PBE predicts that Nb$_2$TaHfSi$_4$ in Pmmm (at 5 gigapascals) has a lattice parameter a of 3.595 Å, a lattice parameter b of 4.642 Å, a unit cell dimension c of 7.559 Å, a mass density of 8.655 g/cm3, a ⟨d$_{NN}$⟩ of 2.599 Å and a shortest Si nearest-neighbour distance of 2.582 Å.
PBE gives ordered AlP$_{0.75}$As$_{0.25}$ in Cm ((001) biaxial strain, ε = +1.2%) a lattice parameter a of 13.20 Å, a lattice parameter b of 3.979 Å, a unit cell dimension c of 6.759 Å, a mass density of 2.626 g/cm3, a ⟨d$_{NN}$⟩ of 2.404 Å and a shortest P nearest-neighbour distance of 2.381 Å.
PBE gives ordered Ga$_{0.25}$Al$_{0.75}$As in P2/m a lattice parameter a of 6.080 Å, a lattice parameter b of 3.801 Å, a unit cell dimension c of 6.573 Å, a mass density of 4.923 g/cm3, a ⟨d$_{NN}$⟩ of 2.646 Å and a β angle of the conventional unit cell of 90.32 degrees.
PBE+U predicts that RbSrCoO3 in Cmce has a lattice parameter a of 5.766 Å, a lattice parameter b of 11.43 Å and a unit cell dimension c of 12.39 Å.
PBE gives SnWO$_4$ in P4/mmm ((110) biaxial strain, ε = -1.2%) a lattice parameter a of 3.547 Å, a unit cell dimension c of 5.062 Å, a mass density of 9.556 g/cm3, a ⟨d$_{NN}$⟩ of 2.147 Å, a shortest O nearest-neighbour distance of 2.131 Å and a distance from oxygen to the furthest atom in its first coordination sphere of 2.701 Å.
PBE predicts that TiHfPb$_2$O$_6$ in Pmm2 ((001) biaxial strain, ε = -0.8%) has a lattice parameter a of 4.021 Å, a lattice parameter b of 7.948 Å, a unit cell dimension c of 4.360 Å, a mass density of 8.780 g/cm3, a ⟨d$_{NN}$⟩ of 2.047 Å and a shortest Pb nearest-neighbour distance of 2.502 Å.
PBEsol predicts that BaSrTi2O6 in Amm2 (+1% biaxial strain in the (010) plane) has a lattice parameter a of 7.925 Å, a lattice parameter b of 5.561 Å, a unit cell dimension c of 5.657 Å, a mass density of 5.551 g/cm3, a ⟨d$_{NN}$⟩ of 2.064 Å and a shortest Ti nearest-neighbour distance of 1.872 Å.
PBEsol predicts that SnGeSi2O8 in Imm2 has a lattice parameter a of 6.163 Å, a lattice parameter b of 6.315 Å, a unit cell dimension c of 5.758 Å, a mass density of 5.565 g/cm3 and a ⟨d$_{NN}$⟩ of 1.807 Å.
PBEsol gives GaAuScY in P$\bar{4}$3m a lattice parameter a of 6.896 Å, a mass density of 8.114 g/cm3, a ⟨d$_{NN}$⟩ of 2.951 Å, a shortest Au nearest-neighbour distance of 2.934 Å and a distance from gold to the furthest atom in its first coordination sphere of 3.028 Å.
PBEsol gives WVN$_2$ in Pmm2 ((001) biaxial strain, ε = +0.8%) a lattice parameter a of 2.767 Å, a lattice parameter b of 2.823 Å, a unit cell dimension c of 4.803 Å, a mass density of 11.63 g/cm3, a ⟨d$_{NN}$⟩ of 2.113 Å and a shortest V nearest-neighbour distance of 2.106 Å.
PBEsol gives YMg$_2$B$_6$ in Cmmm a lattice parameter a of 3.149 Å, a lattice parameter b of 16.16 Å, a unit cell dimension c of 3.653 Å, a mass density of 3.614 g/cm3 and a ⟨d$_{NN}$⟩ of 2.033 Å.
Measurements on Fe2BaP2 (I4/mmm) find a = 3.84, c = 12.442 Å (diffraction). PBEsol gives Fe$_2$BaP$_2$ in I4/mmm a lattice parameter a of 3.774 Å, a unit cell dimension c of 12.07 Å, a mass density of 6.007 g/cm3 and a ⟨d$_{NN}$⟩ of 2.402 Å.
PBE predicts that NiCoVSi in I$\bar{4}$m2 (at 16 gigapascals) has a lattice parameter a of 4.114 Å, a unit cell dimension c of 5.107 Å, a mass density of 7.557 g/cm3 and a ⟨d$_{NN}$⟩ of 2.421 Å.
PBE predicts that Bi2FeAlO6 in P4/mmm has a lattice parameter a of 3.804 Å, a unit cell dimension c of 7.702 Å, a mass density of 8.893 g/cm3 and a ⟨d$_{NN}$⟩ of 2.059 Å.
PBE gives Ni$_3$PdSi$_2$ in P$\bar{3}$m1 (at 6 gigapascals) a lattice parameter a of 3.923 Å, a unit cell dimension c of 5.213 Å, a mass density of 8.093 g/cm3, a ⟨d$_{NN}$⟩ of 2.371 Å, a shortest Si nearest-neighbour distance of 2.266 Å and a distance from silicon to the furthest atom in its first coordination sphere of 2.806 Å.
LDA gives NiCo$_3$Si$_8$ in Cmmm a lattice parameter a of 7.501 Å, a lattice parameter b of 10.59 Å, a unit cell dimension c of 3.739 Å, a mass density of 5.146 g/cm3, a ⟨d$_{NN}$⟩ of 2.283 Å and a shortest Co nearest-neighbour distance of 2.278 Å.
When unstrained MoO3 (rhombic, Pnma) is measured, the density is 4.7 g/cm³. rev-vdW-DF2 gives MoO3 in Cmcm (+2% biaxial strain in the (010) plane) a lattice parameter a of 3.843 Å, a lattice parameter b of 14.06 Å, a unit cell dimension c of 3.823 Å, a mass density of 4.630 g/cm3, a ⟨d$_{NN}$⟩ of 1.816 Å and a shortest Mo nearest-neighbour distance of 1.679 Å.
r2SCAN gives NbSiO$_4$ in P2 a lattice parameter a of 5.600 Å, a lattice parameter b of 6.413 Å, a unit cell dimension c of 8.669 Å, a mass density of 2.960 g/cm3, a ⟨d$_{NN}$⟩ of 1.688 Å and a β angle of the conventional unit cell of 90.87 degrees.
PBE predicts that AlGa$_2$InSb$_4$ in Cm has a lattice parameter a of 14.82 Å, a lattice parameter b of 4.470 Å, a unit cell dimension c of 7.754 Å, a mass density of 5.042 g/cm3, a ⟨d$_{NN}$⟩ of 2.709 Å and a β angle of the conventional unit cell of 100.0 degrees.
PBEsol gives AlInPSb in P3m1 a lattice parameter a of 4.247 Å, a unit cell dimension c of 6.967 Å, a mass density of 4.494 g/cm3 and a ⟨d$_{NN}$⟩ of 2.492 Å.
PBE predicts that In$_9$Fe$_2$Cs in Cmmm has a lattice parameter a of 9.023 Å, a lattice parameter b of 15.79 Å and a unit cell dimension c of 4.295 Å.
PBE predicts that InGa3N4 in P3m1 has a lattice parameter a of 3.305 Å, a unit cell dimension c of 10.83 Å, a mass density of 6.156 g/cm3, a ⟨d$_{NN}$⟩ of 1.986 Å, a shortest N nearest-neighbour distance of 1.946 Å and a distance from nitrogen to the furthest atom in its first coordination sphere of 2.198 Å.
r2SCAN predicts that Cd5ZnS5Se in P2 (+1.5% uniaxial strain along [001]) has a lattice parameter a of 5.812 Å, a lattice parameter b of 5.799 Å, a unit cell dimension c of 9.361 Å, a mass density of 4.806 g/cm3, a ⟨d$_{NN}$⟩ of 2.476 Å and a shortest Zn nearest-neighbour distance of 2.357 Å.
r2SCAN+D3(BJ) predicts that MgSnO$_2$ in P4mm (at 2 gigapascals) has a lattice parameter a of 3.790 Å, a unit cell dimension c of 4.448 Å, a mass density of 4.548 g/cm3, a ⟨d$_{NN}$⟩ of 2.028 Å, a shortest Mg nearest-neighbour distance of 1.979 Å and a distance from magnesium to the furthest atom in its first coordination sphere of 1.979 Å.